First-principles data

DFT (PBEsol) gives a (001) slab of Ti2HfCN2 (space group Immm, No. 71) (t_film = 13.9 Å) an E_vac − EF of 3.31 eV. vdW-DF-C09 gives a two-dimensional structure of Ge2Al2S5 (space group P-3m1, No. 164) (2 layers thick) (remark: doubtful) an E_vac − EF of 5.39 eV. r2SCAN meta-GGA predicts that the (110) surface of Ru2CoNi (space group Pmmm) (4.2 Å film) (remark: doubtful) has an E_vac − EF of 5.08 eV. rSCAN gives a two-dimensional structure of NbSe2 (space group P63/mmc, No. 194) (3 layers thick) an E_vac − EF of 5.15 eV. vdW-DF-cx gives a (010) slab of TiTaSi2 (space group P-6m2, No. 187) (t_film = 4.4 Å) an E_vac − EF of 3.29 eV. DFT (PBE) gives the (001) surface of Fe3Ni2 (space group C2/m) (16.5 Å film) an E_vac − EF of 4.60 eV. DFT (PBE) predicts that a film with its surfaces parallel to the (001) planes of InAs (roughly 14 Å in thickness, outermost As sites occupied by P) has an E_vac − EF of 4.51 eV. DFT (PBE) gives a (110) slab of CsCl-type RuAl (t_film = 6.3 Å) an E_vac − EF of 4.69 eV. DFT (PBE) predicts that a (100) slab of MnP-type PdGe (t_film = 5.9 Å) has an E_vac − EF of 4.61 eV. DFT (PBEsol) predicts that the (110) surface of MgHf2N3I (space group P4/mmm) (11.2 Å film) has an E_vac − EF of 4.86 eV. DFT (PBEsol) predicts that a film with its surfaces parallel to the (0001) planes of TaSi2 (roughly 9 Å in thickness, outermost Si sites occupied by Sn) has an E_vac − EF of 4.18 eV. r2SCAN meta-GGA gives the (100) surface of NbWGe2Si2 (space group C2/m) (8.1 Å film) an E_vac − EF of 4.34 eV. DFT (PBE) gives a (11-20) slab of WC-type MoP (t_film = 11.3 Å) an E_vac − EF of 4.59 eV. PBE+D3 gives a (100) slab of SrAl4 (space group I4/mmm, No. 139) (t_film = 4.4 Å) an E_vac − EF of 3.74 eV. Experimentally, SrAl4 (body-centred tetragonal, I4/mmm) has a work function of 3.05 eV (film, (001) face, UPS secondary electron cutoff). DFT-LDA predicts that a two-dimensional structure of ZrTiAs2Br2 (space group P2/m, No. 10) (1-layer-thick film) has an E_vac − EF of 5.08 eV. rev-vdW-DF2 predicts that a (001) slab of FeB-type MnB (space group Pnma, No. 62) (t_film = 8.1 Å) has an E_vac − EF of 5.06 eV. DFT (PBEsol) predicts that a (001) slab of MnP-type IrSi (space group Pnma, No. 62) (t_film = 12.6 Å) has an E_vac − EF of 4.88 eV. As measured, IrSi (Pnma) has a work function of 5.08 eV (photoemission in UHV). DFT (PBE) gives a (11-20) slab of Si2CGe (space group P3m1, No. 156) (t_film = 5.2 Å) an E_vac − EF of 4.68 eV. DFT (PBEsol) gives a (110) slab of rock-salt CdO (t_film = 9.9 Å) an E_vac − EF of 5.01 eV. DFT (PBE) predicts that the (11-20) surface of PtCoO2 (space group R-3m) (5.7 Å film) has an E_vac − EF of 4.92 eV. DFT (PBE) predicts that a (0001) slab of Mg3Au (space group P63/mmc, No. 194) (t_film = 17.0 Å) has an E_vac − EF of 3.30 eV. AM05 predicts that a (110) slab of FeNi2 (space group I4/mmm, No. 139) (t_film = 5.3 Å) has an E_vac − EF of 4.45 eV. DFT (PBE) predicts that a (110) slab of L10 NiPt (t_film = 7.7 Å) has an E_vac − EF of 5.25 eV. r2SCAN meta-GGA gives a (10-10) slab of TiCrP (space group P-62m, No. 189) (t_film = 16.6 Å) (remark: doubtful) an E_vac − EF of 3.97 eV.